Ga3 Ge2 S8 Sc1 in C222, no. 21 by SevenNet-0 (machine-learned potential) -> formation enthalpy -0.55 eV atom⁻¹
Si3C2Ge in P3m1 by DFT-LDA -> DOS within ~0.2 eV of E<sub>F</sub> 0.261 states/eV per atom
BaSrTi2O6 in P4mm by PBEsol+U -> V/N 12.2 Å^3/atom
Mo2S3Se in P3m1, -1% uniaxial strain along [0001] by PBE+D3(BJ) -> mean ε<sub>trans</sub> 0.046 %
SrO<sub>2</sub> (strontium dioxide) in I4/mmm, no. 139 by WC (remark: doubtful) -> average electron effective mass 0.97 mₑ
NaSc2CuO4 in C2/m by WC -> formation enthalpy -2.68 eV atom⁻¹
B2 Eu3 Pd13 in P6/mmm, no. 191 by PBE+U -> magnetization M 1.15 Bohr magnetons per atom
rock-salt lead(II) telluride by r2SCAN meta-GGA -> V/N 34.7 Å^3/atom; vs lab value: volume 33.73 Å³/atom (diffraction)
Hf1 Si4 Ti3 in Pmmm, no. 47 by PET-OMAD-S (machine-learned potential) -> V/N 14.9 Å^3/atom
Ag2 As2 S3 Te3 in Cm, no. 8, (001) biaxial strain, ε = -0.5% by DFT (PBE) -> maximum first-shell bond length around silver 3.044 Å, ε<sub>⊥</sub> (normal to the (001) plane) 0.357 %
ilmenite magnesium metastannate, at a pressure of 3 GPa by HSE06@PBE -> calculated minimum direct band gap 4.776 eV
gamma-phosphorus(V) nitride, at a pressure of 2 GPa by HSE06@PBE -> calculated energy gap 4.15 eV; vs lab value: P3N5 (amorphous): optical gap 5.1 eV (film, approximate value)
Co4 Fe5 Ni1 in P4/mmm, no. 123 by EAM (force field) -> Voigt–Reuss–Hill shear modulus 62.71 GPa, polycrystalline Young's modulus (Hill) 168.0 GPa, elastic constant C<sub>11</sub> 203.1 GPa, elastic constant C<sub>12</sub> 160.1 GPa, elastic constant C<sub>13</sub> 160.1 GPa, elastic constant C<sub>33</sub> 202.9 GPa
Al2 As1 O8 P1 in P222, no. 16, (100) biaxial strain, ε = -0.8% by SevenNet-0+D3(BJ) (machine-learned potential) -> V/N 14.2 Å^3/atom
Ge1 Tl3 in P6<sub>3</sub>/mmc, no. 194 by DFT (PBEsol) -> formation enthalpy 0.16 eV atom⁻¹
LiVCl4 in I41md by DFT (PBE) -> maximum local spin moment 1.802 Bohr magnetons
Hf1 O8 Ti3 in I-42m, no. 121, using the HfZr<sub>3</sub>O<sub>8</sub> cell parameters by HSEsol -> calculated minimum direct band gap 3.641 eV
SrTaNO2 in Pmm2 by DFT (PBE) -> calculated minimum direct band gap 1.012 eV; vs lab value: SrTaNO2 (alloy, I4/mcm): band gap 2.11 eV
Ga1 Ni3 in Fm-3m, no. 225 by DFT-LDA -> V/N 10.7 Å^3/atom
S4 Sn1 Zr1 in C2/m, no. 12 by PBE+D3(BJ) -> ρ 4.180 g/cm³, average nearest-neighbor distance 2.558 Å, lattice constant a 13.06 Å, unit-cell edge length b 3.641 Å, lattice parameter c 6.398 Å, β (conventional cell) 118.0 °
Au2CuSn in P4mm by DFT (PBEsol) -> calculated energy gap 0.00 eV
Li8 O6 Pt1 in R-3, no. 148, at a pressure of 2.5 GPa by LAK -> V/N 8.4 Å^3/atom
YNbO<sub>4</sub> (yttrium orthoniobate) in Cmmm, no. 65, at a pressure of 6 GPa by MACE-MPA-0 (machine-learned potential) -> V/N 13.3 Å^3/atom; vs lab value: YNbO4 (C2/c) at ambient pressure: volume 12.22 Å³/atom (diffraction)
Ti2Pt3Se10 in P-3m1, -2.4% biaxial strain in the (0001) plane by PBE+D3(BJ) -> ε<sub>⊥</sub> (normal to the (0001) plane) 3.261 %